Compound, Space group, System, Functional, Remark, Total magnetic moment per atom [μ_B/atom], observed
CaNiO3, Pm-3m, -, PBEsol, doubtful, 0.16, -
Ni8AgAu3, P-6m2, fixed Ni8AgIn3 cell, r2SCAN, -, 0.45, -
NpMn2, Fd-3m, -, PBEsol, doubtful, 0.18, "NpMn2 (cubic Laves phase (MgCu2 type), Fd-3m): saturation moment per atom = 0.13 μB (magnetization)"
VInO3, P6_3/mmc, -, PBEsol+SOC, -, 0.40, -
BaRhBiO6, P312, -, BEEF-vdW, -, 0.22, -
CoWO3F2, Cmcm, -, r2SCAN, -, 0.00, -
FeNi7B4, Cmm2, -, AM05, -, 0.15, -
RbTlRuF6, F-43m, -, r2SCAN, -, 0.22, -
D019 Fe3Ge, P6_3/mmc, "[0001] axis strained by +2.4%, remaining dimensions unchanged", PBEsol, -, 1.58, "Fe3Ge (P63/mmc): net moment = 1.64 μB/atom (give or take 0.09, at 5 K, by vibrating-sample magnetometry, on a polycrystal)"
CoIr3, I4/mmm, fixed CoPt3 cell, LDA, -, 0.32, -
FeBr3, R-3, pressurized to 2 GPa, r2SCAN+rVV10, -, 0.00, -
Ni7Zn3, C2/m, fixed Ni7Cu3 cell, BEEF-vdW, -, 0.17, -
EuOBr, R-3m, -, PBEsol, -, 2.00, -
VReFe4, F-43m, -, LDA (VWN), -, 0.52, -
Y2MnRu2, Immm, -, PBEsol+SOC, -, 0.66, -
Th3P4-type U3Sb4, -, -, r2SCAN, -, 0.92, saturation moment per atom = 0.686 μB (Th3P4 type)
Heusler MnNi2Sb, -, uniaxially strained by +2% along [001], LDA, -, 0.94, unstrained MnNi2Sb (Fm-3m): saturation moment per atom = 0.805 μB (low-temperature magnetization)
Fe2NiPb, P4/mmm, -, WC, -, 1.27, -
Rh2CoNiAl4, R-3m, fixed Rh2CoPtAl4 cell, r2SCAN, -, 0.21, -
MnPd2Li, Fm-3m, -, r2SCAN, -, 1.16, -
Na2AlNiO4, P2/m, at 4 GPa, r2SCAN, not the ground state, 0.00, -
TiFePb, Cmcm, -, r2SCAN, -, 0.00, -
Cr5Ir, P4/mmm, under biaxial strain of -3% in the (001) plane, OFR2, doubtful, 0.21, -
Rh3Co13, Cmm2, +2% biaxial strain in the (010) plane, PBEsol, -, 1.40, -
CrAu2, I4/mmm, -, PBEsol+SOC, -, 0.00, -
TiCoPtAl, F-43m, -, PBEsol, -, 0.40, -
PtCo5Al6, Cmmm, -, SOGGA, -, 0.12, -
EuPd2Si2, P4/nmm, -, PBEsol+U, -, 1.41, -
Sr2CuF6, Cmce, "[100] axis strained by +1%, remaining dimensions unchanged", r2SCAN, -, 0.11, -
CuSO4, C2/c, -, PBEsol, -, 0.17, -
TiCr2NbO8, C222, -, HSEsol, -, 0.42, -
ordered Ta1.5Nb0.5WCo, Pmm2, fixed Ta3NbW2Ru2 cell, MS-B86bl, -, 0.33, -